Simulation summary

NaMg14Nb (space group P-6m2, No. 187), +3% biaxial strain in the (11-20) plane, other dimensions held
functional: PBE
calculated band gap: 0.00 eV

AgCu (space group P4/mmm, No. 123), +3% uniaxial strain along [001]
functional: r2SCAN
remark: doubtful: the k-mesh, or the interpolation on it, may be too coarse
cell parameter a: 2.743 Å
cell parameter along the c axis: 3.867 Å

Sc2PCl (space group Fmmm, No. 69)
functional: SevenNet-0 (machine-learned potential)
remark: doubtful: it relaxed to a cell whose proportions differ from the given one's by over 8%
atomic volume: 20.2 Å³ per atom

W3Mo2 (space group Fmmm)
functional: LDA
average DOS within approximately ±0.2 eV of the Fermi level: 0.514 states/eV per atom

Ti2S3Se (space group P3m1)
functional: PBEsol
average DOS within approximately ±0.2 eV of the Fermi level: 0.248 states/eV per atom

MgSnO2 (space group P21/m, No. 11), +2.4% shear strain between [001] and [010]
functional: r2SCAN+D3(BJ)
mean nearest-neighbour distance: 2.022 Å
shortest Mg–neighbor distance in the first coordination shell: 1.979 Å
longest Mg bond length in the first coordination shell: 2.006 Å

14H-SiC (space group P3m1, No. 156), +3% biaxial strain in the (0001) plane, other dimensions held
functional: PBE0@PBE
calculated Eg^dir: 4.552 eV
expt.: unstrained SiC (3C, F-43m): smallest direct gap 6.0 eV (298 K)

CoPd2Ni3 (space group C2, No. 5)
functional: PBEsol
net magnetization: 0.75 μB/atom

SnGeSb4Te8, 2D sheet, +1% uniaxial strain along a shortest lattice vector
functional: rev-vdW-DF2
directionally averaged hole effective mass (harmonic mean): 0.414 m₀

TiMoVN3 (space group Imm2, No. 44), at 6 GPa
functional: WC
average DOS within approximately ±0.2 eV of the Fermi level: 0.616 states/eV per atom

Sr2BiTaO6 (space group R-3)
functional: PBEsol
remark: without LO-TO splitting
highest optical phonon frequency at Γ: 756 cm^-1

AuCdSb3 (space group I4mm)
functional: rVV10
calculated band gap: 0.00 eV

CdCr2S4 thiospinel, +2.25% biaxial strain in the (001) plane
functional: PET-OMat-S (machine-learned potential)
atomic volume: 19.9 Å³ per atom
expt.: unstrained CdCr2S4 (Fd-3m): volume 19.05 Å³/atom (diffraction)

Fe2RuPb (space group Fm-3m)
functional: AM05
average DOS within approximately ±0.2 eV of the Fermi level: 1.172 states/eV per atom
mean Fermi velocity ⟨vF⟩: 2.918 10⁵ m/s
spin polarization near EF: -52.53 %
maximum site-projected spin moment: 2.379 μB

In3GaTe2Se2 (space group F222, No. 22), at 3 GPa
functional: PBEsol
atomic volume: 25.1 Å³ per atom

V2N (space group R-3m, No. 166)
functional: r2SCAN
mass density: 6.096 g/cm^3
mean nearest-neighbour distance: 1.992 Å
cell parameter a: 2.838 Å
cell parameter along the c axis: 13.58 Å
average distance from the V site to its 3 nearest neighbors: 1.992 Å
expt.: V2N (hexagonal, P-31m): density 5.99 g/cm³ (theoretical density)

Ag3CuCl2Br2 (space group R-3m, No. 166), at 1 GPa
functional: PBE
relative volume variation: -2.234 %

BaPbHf2O6 (space group P4/mmm, No. 123)
functional: HSE06@PBE
calculated band gap: 4.85 eV

Sc3TiAl2O9 (space group P4/mmm, No. 123)
functional: SCAN
remark: doubtful: it includes the strain energy of another functional's geometry
formation energy: -3.19 eV atom⁻¹

HfTiO4 (space group Pmc21)
functional: PBE
remark: doubtful: it includes the strain energy of another functional's geometry
formation energy: -3.24 eV atom⁻¹
expt.: HfTiO4 (orthorhombic alpha-PbO2 type, disordered, Pbcn): formation enthalpy -2034 kJ/mol (powder, 298 K, oxide-melt solution calorimetry with tabulated oxide enthalpies)

Zr2S2SeTe (space group P3m1, No. 156)
functional: PBE+D3(BJ)
formation energy: -1.38 eV atom⁻¹

L1₂-ordered Pt3Ag
functional: PET-MAD-S 1.6 (machine-learned potential)
bulk modulus: 197 GPa

trigonal Se (space group P3121, No. 152)
functional: r2SCAN+D3(BJ)
mass density: 4.856 g/cm^3
mean nearest-neighbour distance: 2.384 Å
cell parameter along the c axis: 5.022 Å
minimum pair distance r_min around Se sites: 2.384 Å
expt.: density 4.8 g/cm³ (grey, 298 K), a = 4.36, c = 4.95 Å (298 K, crystalline)

L12 Ni3Fe (space group Pm-3m)
functional: r2SCAN
net magnetization: 1.31 μB/atom
expt.: saturation moment per atom 1.2 μB (Cu3Au type, ordered, approximate)